Simulation summary

When CuNi₂O₃ (C2/m) is calculated with DFT-PBEsol, the lattice parameter a is 5.100 Å, the lattice constant b is 8.786 Å, the unit-cell parameter c is 5.096 Å, the density is 7.118 g/cm³, the average distance from each atom to its closest neighbor is 1.990 Å and the angle β between the conventional lattice vectors a and c is 110.7 deg.
Experiment gives SiO2 (low-tridymite) a density of 2.26 g/cm³ (298 K). When SiO2 (Ima2) is calculated with DFT-PBEsol, the lattice parameter a is 9.872 Å, the lattice constant b is 8.608 Å, the unit-cell parameter c is 5.141 Å, the density is 1.827 g/cm³, the average distance from each atom to its closest neighbor is 1.616 Å and the minimum nearest-neighbour distance for Si is 1.609 Å.
When InCu₇O₄ (C2/m) (+2.25% biaxial strain in the (001) plane) is calculated with DFT-r2SCAN, the lattice parameter a is 6.527 Å, the lattice constant b is 6.133 Å, the unit-cell parameter c is 8.715 Å, the density is 6.021 g/cm³, the average distance from each atom to its closest neighbor is 1.893 Å and the minimum first-shell distance around O is 1.827 Å.
When Mo2SiGe3 (Pm) is calculated with DFT-r2SCAN, the lattice parameter a is 6.279 Å, the lattice constant b is 3.428 Å, the unit-cell parameter c is 8.534 Å, the density is 7.917 g/cm³, the average distance from each atom to its closest neighbor is 2.566 Å and the angle β between the conventional lattice vectors a and c is 90.12 deg.
In experiments on InOF (Fddd), a = 7.039, b = 8.356, c = 10.186 Å (diffraction, on the paper's own axes) and the density is 6.6 g/cm³. We ran DFT-PBEsol on indium oxyfluoride (Fddd) and found that its lattice parameter a is 7.057 Å, its lattice constant b is 8.408 Å, its unit-cell parameter c is 10.23 Å, its density is 6.557 g/cm³, its average distance from each atom to its closest neighbor is 2.143 Å and its minimum first-shell distance around F is 2.137 Å.
When Cd₃S₂Se (P31m) is calculated with DFT-PBEsol, the lattice parameter a is 7.253 Å, the unit-cell parameter c is 6.825 Å, the density is 5.131 g/cm³ and the average distance from each atom to its closest neighbor is 2.541 Å.
When W3Mo2CrN6 (C2/m) (+1.2% biaxial strain in the (001) plane) is calculated with DFT-PBE, the lattice parameter a is 12.47 Å, the lattice constant b is 2.898 Å, the unit-cell parameter c is 7.460 Å, the density is 12.01 g/cm³, the average distance from each atom to its closest neighbor is 2.152 Å and the minimum first-shell distance around N is 2.125 Å.
We ran DFT-PBE on CoNi₂WO₆ (R3) (at 8 GPa) and found that its lattice parameter a is 4.981 Å, its unit-cell parameter c is 13.95 Å, its density is 7.579 g/cm³, its average distance from each atom to its closest neighbor is 1.939 Å, its minimum first-shell distance around W is 1.894 Å and its distance from W to its farthest first-shell neighbor is 2.002 Å.
When ordered In₀.₈Al₀.₂P (R3m) is calculated with DFT-PBE, the lattice parameter a is 4.147 Å, the unit-cell parameter c is 50.85 Å, the density is 4.216 g/cm³ and the average distance from each atom to its closest neighbor is 2.514 Å.
We ran DFT-PBE on InBP2 (P-4m2) (+1% biaxial strain in the (001) plane) and found that its lattice parameter a is 3.630 Å, its unit-cell parameter c is 5.553 Å, its density is 4.256 g/cm³, its average distance from each atom to its closest neighbor is 2.199 Å, its minimum first-shell distance around In is 2.505 Å and its distance from In to its farthest first-shell neighbor is 2.505 Å.
We ran DFT-PBEsol on HfSiC₂ (P6₃mc) (-1.6% biaxial strain in the (0001) plane) and found that its lattice parameter a is 3.288 Å, its unit-cell parameter c is 10.88 Å, its density is 7.513 g/cm³, its average distance from each atom to its closest neighbor is 1.939 Å, its minimum first-shell distance around Hf is 2.068 Å and its distance from Hf to its farthest first-shell neighbor is 2.230 Å.
When ordered TiTa₀.₅Nb₀.₅B₄ (Pmmm) is calculated with DFT-PBEsol, the lattice parameter a is 3.057 Å, the lattice constant b is 5.297 Å, the unit-cell parameter c is 6.460 Å, the density is 7.240 g/cm³, the average distance from each atom to its closest neighbor is 1.974 Å and the minimum first-shell distance around Nb is 2.427 Å.
We ran DFT (LDA) on Ag₂H (P3̄m1) and found that its lattice parameter a is 2.891 Å, its unit-cell parameter c is 4.828 Å, its density is 10.30 g/cm³ and its average distance from each atom to its closest neighbor is 2.095 Å.
When MgAl₂SiO₆ (P3̄m1) (-1.5% biaxial strain in the (0001) plane) is calculated with PBE+D3(BJ), the lattice parameter a is 2.858 Å, the unit-cell parameter c is 14.07 Å, the density is 3.375 g/cm³, the average distance from each atom to its closest neighbor is 1.792 Å, the minimum first-shell distance around Al is 1.692 Å and the distance from Al to its farthest first-shell neighbor is 1.776 Å.
We ran DFT-r2SCAN on ordered GaP₀.₅Sb₀.₅ (R3m) (at 8 GPa) and found that its lattice parameter a is 3.959 Å, its unit-cell parameter c is 19.56 Å, its density is 5.482 g/cm³, its average distance from each atom to its closest neighbor is 2.364 Å and its average distance from the Ga site to its 4 nearest neighbors is 2.435 Å.
We ran DFT-PBE on Co₂IrNiAs₂ (P6̄2m) (-1% biaxial strain in the (0001) plane) and found that its lattice parameter a is 6.360 Å, its unit-cell parameter c is 6.764 Å, its density is 10.90 g/cm³, its average distance from each atom to its closest neighbor is 2.374 Å, its minimum first-shell distance around Co is 2.438 Å and its distance from Co to its farthest first-shell neighbor is 2.977 Å.
When ordered SrClBr₀.₅I₀.₅ (R3m) is calculated with DFT-PBE, the lattice parameter a is 4.827 Å, the unit-cell parameter c is 31.80 Å, the density is 3.517 g/cm³, the average distance from each atom to its closest neighbor is 3.055 Å, the minimum first-shell distance around Cl is 2.938 Å and the distance from Cl to its farthest first-shell neighbor is 2.943 Å.
We ran DFT-PBE on Fe₂CoPt (Pmm2) (+1.6% biaxial strain in the (001) plane) and found that its lattice parameter a is 2.844 Å, its lattice constant b is 5.794 Å, its unit-cell parameter c is 9.382 Å, its density is 11.79 g/cm³, its average distance from each atom to its closest neighbor is 2.484 Å and its minimum first-shell distance around Co is 2.424 Å.
Measurements on WAl4 (Cm) find a density of 6.04 g/cm³ (X-ray). When WAl₄ (I4/m) is calculated with DFT-PBE, the lattice parameter a is 6.568 Å, the unit-cell parameter c is 3.586 Å, the density is 6.265 g/cm³, the average distance from each atom to its closest neighbor is 2.667 Å, the minimum first-shell distance around Al is 2.648 Å and the distance from Al to its farthest first-shell neighbor is 3.025 Å.
We ran DFT-PBE on Fe3TeO6 (R3) (-0.75% uniaxial strain along [0001]) and found that its lattice parameter a is 5.309 Å, its unit-cell parameter c is 13.93 Å, its density is 5.732 g/cm³, its average distance from each atom to its closest neighbor is 2.008 Å, its minimum first-shell distance around Fe is 1.952 Å and its distance from Fe to its farthest first-shell neighbor is 2.155 Å.
When Sr2RuSnO6 (P4/mmm) is calculated with DFT-PBE, the lattice parameter a is 4.011 Å, the unit-cell parameter c is 8.199 Å, the density is 6.181 g/cm³ and the average distance from each atom to its closest neighbor is 2.170 Å.
When Ga₅AlAs₆ (P3m1) (+1.2% biaxial strain in the (0001) plane) is calculated with DFT-PBEsol, the lattice parameter a is 4.055 Å, the unit-cell parameter c is 19.50 Å, the density is 4.935 g/cm³, the average distance from each atom to its closest neighbor is 2.454 Å, the minimum first-shell distance around As is 2.450 Å and the distance from As to its farthest first-shell neighbor is 2.474 Å.
We ran DFT-r2SCAN on Ca₂Cr₂O₅ (Pbam) (-1% biaxial strain in the (001) plane) (remark: not the ground state) and found that its lattice parameter a is 5.295 Å, its lattice constant b is 9.930 Å, its unit-cell parameter c is 3.932 Å, its density is 4.243 g/cm³, its average distance from each atom to its closest neighbor is 2.001 Å and its minimum first-shell distance around O is 1.863 Å.
We ran DFT-PBE on Sr₂ZrNbO₆ (P4/mmm) (at 3 GPa) and found that its lattice parameter a is 4.092 Å, its unit-cell parameter c is 8.192 Å, its density is 5.512 g/cm³, its average distance from each atom to its closest neighbor is 2.201 Å, its minimum first-shell distance around Sr is 2.880 Å and its distance from Sr to its farthest first-shell neighbor is 2.910 Å.